DFT results

Formula & Symmetry & System & Method & Remark & Theoretical band gap [eV] & experimental value \\
\hline
Ba$_{2}$InTe$_{4}$ & P2$_{1}$/m, No. 11 & (0 0 1) face, t$_{film}$ = 9.3 Å & HSE06 & - & 0.00 & - \\
CaRu$_{2}$As$_{2}$ & I4/mmm, No. 139 & - & HSE06 & - & 0.00 & - \\
CdHgSe$_{2}$ & Cm, No. 8 & (0 1 0) face, t$_{film}$ = 4.3 Å & HISS & - & 2.55 & - \\
Sc$_{2}$TiRu$_{3}$Si$_{3}$ & Amm2, No. 38 & - & HSE12 & - & 0.00 & - \\
YHBrI & R3m & sheet, 1 layer & HSEsol & - & 4.36 & - \\
BaSr$_{2}$LaIn$_{4}$ & I4/mmm, No. 139 & - & HSE06 & - & 0.00 & - \\
Mg2SnSiAs4 & I-4 & (100) surface, 9.0 Å film & HSE06 & - & 1.51 & - \\
Sn$_{2}$PtS$_{4}$Se$_{2}$ & Cm, No. 8 & - & HSE06+D3 & - & 1.92 & - \\
Na$_{4}$TlI$_{5}$ & Immm, No. 71 & (0 0 1) face, t$_{film}$ = 11.5 Å & r2SCAN & - & 3.33 & - \\
RbSb$_{2}$ & C2/m, No. 12 & - & mBEEF & - & 0.70 & - \\
BaZrO$_{3}$ & R-3c, No. 167 & (10-10) face, t$_{film}$ = 6.8 Å & r2SCAN & - & 4.49 & bulk BaZrO3 (Pm-3m): band gap = 4.97 eV (powder, 295 K, diffuse reflectance) \\
CrTi$_{2}$MoN$_{4}$ & P3m1, No. 156 & (11-20) face, t$_{film}$ = 5.6 Å & PBEsol+DMFT & - & 0.00 & - \\
MgSnN$_{2}$ & - & (100) thin film, ~9 Å thick ({10-10} of the parent hexagonal lattice), outermost Sn replaced by Pb & HSE06 & - & 0.56 & - \\
Ca5Au2 & C2/c & (001) surface, 7.6 Å film & HSE12s & - & 0.00 & - \\
AgBS$_{2}$ & C2/c, No. 15 & (0 0 1) face, t$_{film}$ = 4.6 Å & HSEsol & - & 3.30 & - \\
Ir$_{3}$InAl$_{2}$ & P4/mmm, No. 123 & (1 1 0) face, t$_{film}$ = 10.5 Å & HSE06 & - & 0.00 & - \\
Au$_{6}$Cu$_{5}$ & Immm, No. 71 & (0 0 1) face, t$_{film}$ = 17.8 Å & HSEsol & - & 0.00 & - \\
CdHg2SeTe2 & Cmc21 & - & HSE06 & - & 0.46 & - \\
LiFeCl$_{4}$ & I-4, No. 82 & (1 0 0) face, t$_{film}$ = 8.4 Å & HSE06 & - & 3.57 & - \\
Nb$_{3}$Ge & Cmcm, No. 63 & - & HSE06 & - & 0.00 & Nb3Ge (A15, Pm-3n): band gap = 0 eV (a metal, no gap) \\
Pt$_{5}$Se$_{7}$Te$_{3}$ & Cm, No. 8 & - & mBEEF & - & 0.00 & - \\
CdZn$_{3}$S$_{2}$Te$_{2}$ & P3m1, No. 156 & (11-20) face, t$_{film}$ = 4.1 Å & HSE06 & - & 3.39 & - \\
MgAl$_{2}$GeN$_{4}$ & I-42m, No. 121 & - & r²SCAN-L & - & 3.64 & - \\
Rh4InSe8 & F-43m & - & r²SCAN+D3(BJ)-ATM & - & 0.00 & - \\
Y$_{6}$AsP$_{4}$Bi & C2/m, No. 12 & - & r2SCAN & - & 0.00 & - \\
Al4PAs2Sb & I-42m & (100) surface, 14.4 Å film & HSE06 & - & 0.80 & - \\
VWAsP & Pmn2$_{1}$, No. 31 & (0 1 0) face, t$_{film}$ = 11.4 Å & HSE06 & - & 0.00 & - \\
Rb$_{4}$Hg$_{2}$O & C2/m, No. 12 & (0 1 0) face, t$_{film}$ = 10.6 Å & r²SCAN+D3(BJ)-ATM & - & 0.00 & - \\
RbTiSe$_{2}$ & C2/c, No. 15 & (0 0 1) face, t$_{film}$ = 11.0 Å & LDA & doubtful: the gap is so narrow that the bands may be crossed or inverted & 0.06 & - \\
YRh$_{2}$B$_{2}$C & I4/mmm, No. 139 & (1 0 0) face, t$_{film}$ = 5.6 Å & HSEsol & - & 0.00 & - \\
Pt$_{2}$AuCu & R-3m, No. 166 & (11-20) face, t$_{film}$ = 12.4 Å & HSE06 & - & 0.00 & - \\
Ti5VGa6 & Immm & (001) surface, 5.8 Å film & r²SCAN+D3(BJ)-ATM & - & 0.00 & - \\